Calculated properties

Pb2SSe [Imma] | PBEsol | average volume per atom: 27 Å³ per atom
NbWMo2S8 [P-6m2], at 1.5 GPa | GFN1-xTB (tight binding) | average volume per atom: 17 Å³ per atom
ZrAl2MgO6 [R32], P = 1.5 GPa | rigid-ion Morse (force field) | average volume per atom: 9 Å³ per atom
orthorhombic tridymite (SiO2) [C222_1], +0.75% [100] uniaxial strain | non-SCC DFTB (tight binding) | average volume per atom: 14 Å³ per atom; vs experiment: unstrained SiO2 (C2221): volume 15.08 Å³/atom (diffraction)